Calculated properties

| formula | symmetry | case | functional | volume [Å³ per atom] | experiment |
|---|---|---|---|---|---|
| Bi3PtGe2O11 | Pnnn, orthorhombic | - | r2SCAN | 11.7 | - |
| Hf2TaBi | P4/nmm, tetragonal | - | r2SCAN | 23.7 | - |
| Cs2BaZn4Ga4Sb8O32 | P-4, tetragonal | - | r2SCAN | 12.9 | - |
| Ta7MoN8 | P-62m, hexagonal | - | r2SCAN | 11.3 | - |
| Zr3Si2C2 | P63/mmc, hexagonal | - | r2SCAN | 15.9 | - |
| Pb2Sc4N3 | P-3m1, trigonal | - | r2SCAN | 16.8 | - |
| NaGaOS | Cmc21, orthorhombic | - | r²SCAN+rVV10 | 16.8 | - |
| Ba2LuGa3O8 | P4/mmm, tetragonal | - | r²SCAN+rVV10 | 12.6 | - |
| Sb20S3F54 | P1 | - | r²SCAN+rVV10 | 16.4 | - |
| ordered Hg0.25Cd0.75Te | P-43m, cubic | - | r²SCAN+rVV10 | 34.6 | - |
| RhF3 | R-3c, rhombohedral | - | r2SCAN | 11.7 | volume 11.64 Å³/atom (diffraction) |
| AgGaSe2 | P-4m2, tetragonal | - | r²SCAN+rVV10 | 24.4 | AgGaSe2 (I-42d): volume 24.42 Å³/atom (diffraction) |
| Ca2BeAs2 | Ibam, orthorhombic | - | r²SCAN+rVV10 | 21.6 | - |
| Rb3Ta2As4O12I | R-3, rhombohedral | - | r2SCAN | 19.4 | - |
| La9Ir2In8 | Cmmm, orthorhombic | - | r2SCAN | 29.6 | - |
| (NO2)IrF6 | Cmmm | - | r²SCAN+rVV10 | 12.4 | - |
| Sr7Ru2O12 | P21212 | - | r2SCAN | 15.0 | - |
| Ba3Si2Te2 | P2/c, monoclinic | - | r²SCANh | 41.1 | - |
| Cu2Al2Te3S | C2 | - | r²SCAN+rVV10 | 24.5 | - |
| Li3Mg12FeO16 | Im-3m, cubic | - | r²SCAN+U | 9.1 | - |
| LiSrGaN2 | C2/m, monoclinic | - | r2SCAN | 13.0 | volume 13.00 Å³/atom (diffraction) |
| HgTe | P21/m, monoclinic | spin-unpolarized | r²SCAN+rVV10 | 34.2 | HgTe (F-43m): volume 33.70 Å³/atom (diffraction) |
| KNaHfGeO5 | P21 | - | r²SCAN+rVV10 | 13.9 | - |
| Li2Cu8Mg2As4S13 | I222, orthorhombic | - | r2SCAN | 19.2 | - |
| InAsSe3 | P21/m | - | r²SCAN+rVV10 | 24.6 | - |
| Be(BH4)F | Cmc21, orthorhombic | - | r²SCAN+rVV10 | 9.3 | - |
| MgAl2O4 spinel | Fd-3m, cubic | - | r2SCAN | 9.4 | volume 9.45 Å³/atom (diffraction) |
| alpha-BaZn2As2 | Pnma, orthorhombic | - | r2SCAN | 23.2 | volume 23.19 Å³/atom (diffraction) |
| ZrPtIn | P-62c, hexagonal | - | r2SCAN | 19.5 | - |
| CuVO2(OH)2 | C2/c, monoclinic | - | r²SCAN+rVV10 | 9.1 | - |
| Ba5Sc2NbO9Br2 | P4mm | - | r²SCAN+rVV10 | 17.9 | - |
| Y3AsSe3 | Pm-3m, cubic | - | r²SCAN+rVV10 | 26.8 | - |